{"formula": "spinel cadmium aluminate", "sg": "Fd-3m, No. 227", "xc": "G0W0 with the Bethe-Salpeter equation (from r2SCAN)", "calculated G0W0+BSE optical gap [eV]": 5.11, "energy of the lowest-lying direct excitonic state at the G₀W₀+BSE level [eV]": 5.11, "calculated exciton binding energy Eb accounted for in the optical band gap [eV]": 0.33}
{"formula": "(31-1) SnRh2La2 surface", "sg": "C2/c, No. 15", "xc": "r2SCAN meta-GGA", "electron work function [eV]": 3.26}
{"formula": "Sr2CuTeO6 (strontium copper tellurate)", "sg": "I4/m, No. 87", "xc": "r2SCAN meta-GGA", "mass per unit volume [g/cm3]": 6.11, "formation energy ΔEcp relative to the most competing phases [meV/atom]": -3, "energy of cohesion [eV/atom]": 4.71}
{"formula": "Ba2O2F2", "sg": "C2/m, No. 12", "xc": "HSE06 hybrid DFT", "calculated smallest direct band-gap energy Eg,dir [eV]": 5.03}
{"formula": "ScAsO3", "sg": "Pnma, No. 62", "xc": "HSE06 hybrid DFT", "atomic volume [Å³/atom]": 11.9}
{"formula": "ordered TlTe0.5S1.5", "sg": "Pnma, No. 62", "xc": "HSE06, with r2SCAN's spin-orbit correction", "calculated band gap Eg in the photovoltaic cell [eV]": 1.60, "measured": "smallest direct gap = 1.61 eV (UV/Vis/NIR absorption)"}
{"formula": "Cr3TlS5", "sg": "C2/m, No. 12", "xc": "r2SCAN+DMFT at 600 K with a fixed double counting, paramagnetic", "largest DMFT instantaneous on-site magnetic moment (z component) [μB]": 3.25, "largest PM-state long-lived site magnetic moment along one axis calculated with DMFT [μB]": 3.00}
{"formula": "RbBaP3O9·3H2O", "sg": "P-1", "xc": "r2SCAN0", "calculated energy gap [eV]": 8.27}
{"formula": "Fe2Pt", "sg": "I4/mmm", "xc": "r2SCAN meta-GGA", "total magnetic moment per atom [μB/atom]": 0.00}
{"formula": "L10 GaTi", "xc": "r2SCAN meta-GGA", "mass per unit volume [g/cm3]": 6.33, "energy of cohesion [eV/atom]": 4.29, "DOS at the Fermi level [per eV per atom]": 0.611}
{"formula": "antifluorite dirhodium phosphide", "xc": "r2SCAN meta-GGA", "formation energy from the elements [eV/atom]": -0.84}
{"formula": "Th3PS2", "sg": "Immm, No. 71", "xc": "r2SCAN meta-GGA", "formation energy from the elements [eV/atom]": -1.96}
{"formula": "Nb6NaSe8", "sg": "P-3, No. 147", "xc": "r2SCAN meta-GGA", "mass per unit volume [g/cm3]": 6.53, "formation energy ΔEcp relative to the most competing phases [meV/atom]": 11, "energy of cohesion [eV/atom]": 5.03, "DOS at the Fermi level [per eV per atom]": 0.16}
{"formula": "(0001) Ni3Gd surface", "sg": "R-3m, No. 166", "xc": "r2SCAN meta-GGA", "electron work function [eV]": 3.05}
{"formula": "LiCr2(PO4)3", "sg": "Cc", "case": "(100) surface", "xc": "r2SCAN meta-GGA", "surface energy per unit area [J/m^2]": 0.72}
{"formula": "MgRh2Si", "sg": "Fm-3m", "case": "(331) surface", "xc": "r2SCAN meta-GGA", "surface energy per unit area [J/m^2]": 1.64}